Simulation summary

| crystal | symmetry | case | experimental value | functional | remark | result |
|---|---|---|---|---|---|---|
| HfTi$_{4}$N$_{5}$ | I4/m | -4.5% (100) biaxial strain, out-of-plane dimension fixed | - | GFN1-xTB (tight binding) | - | energy relative to the unstrained cell 66.90 meV/atom; mean in-plane stress, positive in tension -30.63 GPa |
| Mo$_{2}$RhPt | Pmm2 | (100) in-plane biaxial strain of -1.6% | - | RPBE | doubtful | mean Fermi velocity 4.263 10⁵ m/s |
| AsGa$_{2}$Al$_{3}$N$_{6}$ | Cm | - | - | MACE-MPA-0 (machine-learned potential) | without LO-TO splitting | highest zone-center phonon frequency 728 cm⁻¹ |
| InAlP$_{2}$ | P-4m2 | under uniaxial strain of -1% in the [001] direction | Al0.5In0.5P (alloy, F-43m): smallest direct gap = 2.69 eV (film, 5 K) | GW (G0W0@PBEsol) | - | computed smallest direct gap 2.344 eV |